crystal; symmetry; system; lab value; theory; remark; result
Sc5HfLi4; P4/mmm; -; -; DFT-r2SCAN; -; energy of formation 0.2 eV per atom
CoSi2; No. 12; on the lattice of CoGe2; -; DFT-PBEsol; -; "mean distance to the nearest neighbour 2.394 Å; mean distance from the Si site to its first shell of neighbours 2.520 Å"
Sn3Si4Ge7; No. 160; R3m order with 29% unlike pairs; -; AM05; -; calculated band gap 0.0 eV
Na3PO4; I-42m; -; -; DFT-PBEsol; -; volume 14 Å³ per atom
C4H10N2S4; P21/c; +3% shear strain between [010] and [001]; -; rVV10; -; "energy relative to the unstrained cell 0.547 meV/atom; shear stress 0.473 GPa"
PbAsSe; No. 52; -; -; r²SCAN-L; -; density of states within about 0.4 eV of the Fermi level 0.401 states/eV per atom
AgScLu2O6; No. 2; -; -; SevenNet-0 (machine-learned potential); -; energy of formation -2.7 eV per atom
Ni2GeSi; No. 129; +3% biaxial strain in the (001) plane; -; DFT (LDA); -; calculated band gap 0.0 eV
Al3AsS3; No. 8; -; -; MS2; -; calculated smallest direct gap 1.866 eV
Mn3WTe8; No. 166; -; -; optB88-vdW; doubtful: it includes the strain energy of another functional's geometry; energy of formation 0.0 eV per atom
Ni4PdCo3; No. 12; +2% biaxial strain in the (100) plane, other dimensions held; -; DFT-PBEsol; -; "mean distance to the nearest neighbour 2.456 Å; shortest distance from Pd to its first shell of neighbours 2.548 Å; longest distance from Pd to its first shell of neighbours 2.592 Å"
GeSb2Se2Te2; No. 166; at 2 GPa; -; DFT-r2SCAN; -; volume 26 Å³ per atom
Cr3Mo5; No. 123; -; -; PET-OMat-S (machine-learned potential); -; "elastic constant C44 81.40 GPa; Poisson's ratio (Hill average) 0.315; longitudinal speed of sound in a polycrystal 6.298 km/s; transverse speed of sound in a polycrystal 3.273 km/s; elastic Debye temperature 449.7 K"
Hf3Fe; Cmcm; +3% biaxial strain in the (001) plane; -; DFT-r2SCAN; -; "longest distance from Hf to its first shell of neighbours 2.661 Å; strain normal to the (001) plane -3.264 %"
NbFeBiSrO6; No. 146; -; -; DFT-r2SCAN; -; volume 13 Å³ per atom
molybdite (MoO3); -; +1.6% biaxial strain in the (100) plane, other dimensions held; unstrained MoO3 (orthorhombic alpha-MoO3, Pnma): band gap = 3.2 eV; DSH; -; calculated band gap 4.2 eV